With r2SCAN, we obtain for GeSi2O6 (C222) a lattice parameter a of 5.119 Å, a unit cell dimension b of 9.025 Å, a unit cell dimension c of 5.658 Å, a density ρ of 2.856 g/cm^3, a ⟨d_NN⟩ of 1.623 Å and a minimum first-shell coordination distance d_min of Si of 1.607 Å. With r²SCAN+D3(BJ), we obtain for monoclinic InGeS3 (C2/m) (at 1.5 GPa) a lattice parameter a of 12.17 Å, a unit cell dimension b of 3.607 Å, a unit cell dimension c of 9.869 Å, a density ρ of 4.346 g/cm^3, a ⟨d_NN⟩ of 2.303 Å and a minimum first-shell coordination distance d_min of Ge of 2.213 Å. With r2SCAN, we obtain for monoclinic Si5S6 (C2/m) (-0.8% uniaxial strain along [100]) a lattice parameter a of 6.182 Å, a unit cell dimension b of 10.75 Å, a unit cell dimension c of 6.257 Å, a density ρ of 2.800 g/cm^3, a ⟨d_NN⟩ of 2.350 Å and a minimum first-shell coordination distance d_min of Si of 2.334 Å. Calculations on C4H20B4I2N2O6 (P-1) (at 3 GPa) with r²SCAN+D3(BJ) yield a lattice parameter a of 4.966 Å, a unit cell dimension b of 8.494 Å, a unit cell dimension c of 8.896 Å, a density ρ of 2.436 g/cm^3, a ⟨d_NN⟩ of 1.166 Å and a mean distance between the iodine site and the 3 closest atoms of 2.502 Å. Calculations on monoclinic CaRu2S5O (Cm) (+2% uniaxial strain along [100]) with r2SCAN yield a lattice parameter a of 6.437 Å, a unit cell dimension b of 10.50 Å, a unit cell dimension c of 4.474 Å, a density ρ of 4.602 g/cm^3, a ⟨d_NN⟩ of 2.147 Å and a minimum first-shell coordination distance d_min of Ca of 2.234 Å. Calculations on cubic Rb2TeBr6 with r2SCAN yield a lattice parameter a of 10.86 Å, a density ρ of 4.032 g/cm^3 and a ⟨d_NN⟩ of 2.964 Å. In experiments on it, a = 10.713 Å (X-ray diffraction). With HSE06+D3, we obtain for monoclinic C6N4 (P2_1/c) a lattice parameter a of 6.957 Å, a unit cell dimension b of 6.125 Å, a unit cell dimension c of 9.586 Å, a density ρ of 1.343 g/cm^3, a ⟨d_NN⟩ of 1.194 Å and a cell angle beta (conventional cell) of 129.1 °. Measurements on it find b = 6.214 Å (295 K, diffraction, on the paper's own axes). With HSE06, we obtain for monoclinic Pb2HgS2Cl2 (C2/m) a lattice parameter a of 14.23 Å, a unit cell dimension b of 4.275 Å, a unit cell dimension c of 9.060 Å, a density ρ of 5.608 g/cm^3, a ⟨d_NN⟩ of 2.631 Å and a cell angle beta (conventional cell) of 126.3 °. Calculations on hexagonal Hf2S (P6_3/mmc) with r2SCAN yield a lattice parameter a of 3.382 Å, a unit cell dimension c of 11.74 Å, a density ρ of 11.11 g/cm^3 and a ⟨d_NN⟩ of 2.627 Å. When it is measured, a = 3.37, c = 11.79 Å (anti-2Ha-NbS2 type) and the density is 11 g/cm³ (x-ray). Calculations on VPt2S2Se4 (P-3m1) (no spin) with r²SCAN+D3(BJ) yield a lattice parameter a of 3.586 Å, a unit cell dimension c of 16.32 Å, a density ρ of 7.504 g/cm^3 and a ⟨d_NN⟩ of 2.469 Å. With r2SCAN, we obtain for La2O3 (Pnma) a lattice parameter a of 6.297 Å, a unit cell dimension b of 3.595 Å, a unit cell dimension c of 13.95 Å, a density ρ of 6.853 g/cm^3, a ⟨d_NN⟩ of 2.417 Å and a minimum first-shell coordination distance d_min of O of 2.362 Å. When La2O3 (hexagonal, P-3m1) is measured, the density is 6.51 g/cm³ (X-ray). With PBE+U, we obtain for orthorhombic Eu3RhB4 (Immm) a lattice parameter a of 4.920 Å, a unit cell dimension b of 5.399 Å and a unit cell dimension c of 11.65 Å.